Computed values

When the La-Sn compound La2Sn [P63/mmc, No. 194] is calculated with PET-OMat-S (machine-learned potential), the elastic constant C44 is 24.20 GPa.
When a nanosheet of MgGeBr6 is calculated with r2SCAN, the electron affinity is 5.44 eV.
We ran PBE on ScGaSi2O7 [C2, No. 5] and found that its volume is 11.2 Å³/atom.
When WMo2S4Se2 [P3m1] (+0.75% uniaxial strain along [1-100]) is calculated with rev-vdW-DF2, the volume is 18.8 Å³/atom.
When TiReS3Se [P3m1] (-2% biaxial strain in the (0001) plane) is calculated with LDA, the largest spin moment on one atom is 0.000 μB.
When In3PAsSb [Imm2, No. 44] is calculated with revPBE+D3(BJ), the formation energy is -0.06 eV/atom.
When indium(III) nitride (InN) is calculated with PBE, the volume is 16.1 Å³/atom. In the lab, it shows a volume of 15.39 Å³/atom (diffraction).
We ran PBEsol+SOC on a nanosheet of yttrium monofluoride (YF) and found that its density of states within about 0.2 eV of the Fermi level is 1.717 states/eV per atom.
When Pb2TiSnO6 (lead titanium tin oxide) [I4/m, No. 87] is calculated with PBE (remark: without LO-TO splitting), the highest zone-center phonon is 733 cm-1.
We ran PET-OMAD-S (machine-learned potential) on CuBSe2 [P3m1, No. 156] and found that its lowest optical phonon at the zone centre (negative if imaginary) is 83.89 cm⁻¹.
When the Co-Ru-Cu compound CoRu2Cu [P-6m2, No. 187] is calculated with PET-OMat-S (machine-learned potential), the lowest optical phonon at the zone centre (negative if imaginary) is 93.46 cm⁻¹.
When Sc3InGa2N6 (scandium indium gallium nitride) [Cm, No. 8] (-1.5% biaxial strain in the (001) plane) is calculated with PBEsol, the calculated band gap is 1.35 eV.
We ran PET-MAD-S 1.6+D3(BJ) (machine-learned potential) on cubic strontium stannate [Pm-3m, No. 221] and found that its volume is 13.3 Å³/atom. When SrSnO3 (Pnma) is measured, the volume is 13.07 Å³/atom (diffraction).
We ran GW (G0W0@PBE) on tetragonal ZrOS [P4/nmm] (+1% uniaxial strain along [110]) and found that its calculated smallest direct gap is 1.556 eV.
When Si5C3 [Cm, No. 8] is calculated with PBEsol, the calculated band gap is 0.00 eV.
We ran PBEsol on wurtzite InAs [P63mc] (remark: without LO-TO splitting) and found that its highest zone-center phonon is 210 cm-1. In experiments on InAs (P63mc), the highest zone-centre phonon is 217.2 cm⁻¹ (nanostructure, 78 K, Raman scattering).
We ran PBE on the V-Fe-Pt-Ni compound VFePt3Ni3 [P-4m2, No. 115] and found that its formation energy is -0.28 eV/atom.
We ran r2SCAN on strontium aluminum tantalate (Sr2AlTaO6) [P4/mmm, No. 123] (-0.75% biaxial strain in the (110) plane) and found that its energy relative to the unstrained cell is 1.816 meV/atom and its mean in-plane stress, positive in tension is -2.878 GPa.
When TaVO5 [Pm] is calculated with PBEsol, the formation energy is -2.58 eV/atom.
We ran GFN1-xTB (tight binding) on GeSi13 [R3m] (+1% biaxial strain in the (0001) plane) and found that its calculated smallest direct gap is 1.064 eV.
We ran PET-OMat-S (machine-learned potential) on macedonite (lead titanium oxide) (+3% biaxial strain in the (001) plane, other dimensions held) (remark: doubtful: it relaxed to a cell whose proportions differ from the given one's by over 8%) and found that its energy relative to the unstrained cell is 18.41 meV/atom and its mean in-plane stress, positive in tension is 6.400 GPa.
We ran PBE on LaAlTa2O8 (lanthanum aluminum tantalum oxide) [C2, No. 5] (+2% biaxial strain in the (100) plane) and found that its longest distance from Ta to its first shell of neighbours is 2.076 Å and its strain normal to the (100) plane is -0.838 %.
When Pb2Si2Ge3C [Fmm2, No. 42] (on the lattice of Sn2Si2Ge3C) is calculated with WC, the calculated band gap is 0.00 eV.
When tungsten trisulphide (WS3) [P6/mmm, No. 191] (at 3 GPa) is calculated with GFN1-xTB (tight binding), the density of states within about 0.4 eV of the Fermi level is 0.293 states/eV per atom.